DFT results

Q: What does GW (G0W0@r2SCAN) give for a (001) surface slab of Sr2SbBr (thickness ≈ 10 Å, indexed as {100} in the underlying cubic cell, As substituted for the outermost Sb)?
A: The theoretical Eg (direct) is 2.444 eV.

Q: What does HSE06 give for a (11-20) slab of SnHgS2 (P-3m1, #164) (d_slab = 9.1 Å)?
A: The theoretical Eg (direct) is 1.216 eV.

Task: estimate the SOGGA result for MgInBr3 (Pnma).
Answer: theoretical Eg (direct) 2.392 eV

Q: What does GW (G0W0@r2SCAN) give for LiAlO2 (I41/amd)?
A: The theoretical Eg (direct) is 9.429 eV.

Task: estimate the optPBE-vdW result for LaCN2F (Cmcm, #63).
Answer: theoretical Eg (direct) 2.760 eV

Q: What does r2SCAN give for PtTeCl2 (P-1)?
A: The theoretical Eg (direct) is 1.329 eV.

Q: What does BEEF-vdW give for a (010) slab of La2ZnTiO6 (P2_1/c, #14) (d_slab = 8.4 Å)?
A: The theoretical Eg (direct) is 3.161 eV.
Measurements on bulk La2ZnTiO6 (P21/c) find a band gap of 3.9 eV (powder, diffuse reflectance).

Q: What does SCAN+rVV10 give for a (110) slab of Rb3TaSe2Po2 (Fmm2, #42) (d_slab = 17.0 Å)?
A: The theoretical Eg (direct) is 1.766 eV.

Task: estimate the r2SCAN+D3(BJ)-ATM result for a (11-20) slab of BeZn3S2Se2 (R3m, #160) (d_slab = 9.5 Å).
Answer: theoretical Eg (direct) 2.960 eV

Task: estimate the r2SCAN result for a (11-20) slab of RbLiSnF6 (P312, #149) (d_slab = 10.8 Å).
Answer: theoretical Eg (direct) 3.104 eV

Q: What does MS1 give for Cs4TeHI (I4mm, #107)?
A: The theoretical Eg (direct) is 2.819 eV.

Q: What does HSE06+D3 give for a nanosheet of ScSbSe2Te (Cm, #8) (layer number N = 1)?
A: The theoretical Eg (direct) is 1.520 eV.

Q: What does HSE06 give for the (100) surface of Ba2HfSe4 (I4/mmm) (5.1 Å film)?
A: The theoretical Eg (direct) is 2.544 eV.

Q: What does EV93 give for a (001) slab of ordered Ge0.25Si0.75 (Pmmn, #59) (10.9 Å layer with hydrogen surface passivation)?
A: The theoretical Eg (direct) is 1.463 eV.

Q: What does HSE12+SOC give for a (010) slab of Ba3MgGe2 (Ibam, #72) (d_slab = 7.7 Å)?
A: The theoretical Eg (direct) is 0.583 eV.

Task: estimate the HSE06 result for a (100) slab of ordered CdSn0.5Ge0.5As2 (I-4, #82) (d_slab = 15.1 Å).
Answer: theoretical Eg (direct) 1.124 eV

Task: estimate the HSE06 result for a (11-20) slab of Y2NiZnO6 (R-3, #148) (d_slab = 5.4 Å).
Answer: theoretical Eg (direct) 2.127 eV

Task: estimate the EV93 result for ordered GaAs0.5Sb0.5 (Pmn2_1, #31).
Answer: theoretical Eg (direct) 0.305 eV
When GaAs0.5Sb0.5 (alloy, F-43m) is measured, the band gap is 0.81 eV.

Task: estimate the HSE06 result for HfNiGe (F-43m, #216).
Answer: theoretical Eg (direct) 1.704 eV and harmonic average of the effective mass of holes over crystal directions 0.431 mₑ

Q: What does r2SCAN+D3(BJ)-ATM give for a (11-20) slab of Cd3STe2 (P3m1, #156) (d_slab = 11.1 Å)?
A: The theoretical Eg (direct) is 1.654 eV.

Q: What does HSE06 give for the (010) surface of Y3Sc2AlN6 (C2/m) (4.9 Å film)?
A: The theoretical Eg (direct) is 0.503 eV.

Task: estimate the vdW-DF result for a nanosheet of Mo3S5Te (Cm, #8) (layer number N = 1).
Answer: theoretical Eg (direct) 1.674 eV

Q: What does r2SCAN give for a (11-20) slab of Pb2CdSnSe4 (R3m, #160) (d_slab = 4.2 Å)?
A: The theoretical Eg (direct) is 1.905 eV.

Task: estimate the HSE06 result for a (11-20) slab of NaIrS2 (P-3m1, #164) (d_slab = 9.1 Å).
Answer: theoretical Eg (direct) 1.246 eV

Task: estimate the HSE06 result for a (11-20) slab of ordered Mg0.2Cd0.4Zn0.4Se (R3m, #160) (d_slab = 8.3 Å).
Answer: theoretical Eg (direct) 2.642 eV

Task: estimate the r2SCAN+SOC result for a (10-10) slab of Zn6S5Se (P31m, #157) (d_slab = 11.4 Å).
Answer: theoretical Eg (direct) 2.858 eV

Task: estimate the PBEsol result for a (100) slab of SrScAgTe3 (P2_1/m, #11) (d_slab = 16.2 Å).
Answer: theoretical Eg (direct) 0.510 eV

Task: estimate the PBEsol result for the (010) surface of YInSe3 (P21/m) (14.5 Å film) (remark: doubtful: the cells may differ in a second way, such as a distortion that only some of them made, so their differences needn't come from the stated change).
Answer: theoretical Eg (direct) 1.702 eV

Task: estimate the LDA result for scheelite-type BaWO4.
Answer: theoretical Eg (direct) 4.597 eV

Task: estimate the HSEsol result for In2AlNP2 (Imm2, #44).
Answer: theoretical Eg (direct) 0.657 eV and harmonic average of the effective mass of holes over crystal directions 0.209 mₑ

Task: estimate the revTPSS result for K2HfH6 (P-62m, #189).
Answer: theoretical Eg (direct) 4.529 eV

Task: estimate the HSE06+D3 result for Sb2STe2 (P2/m, #10).
Answer: theoretical Eg (direct) 0.614 eV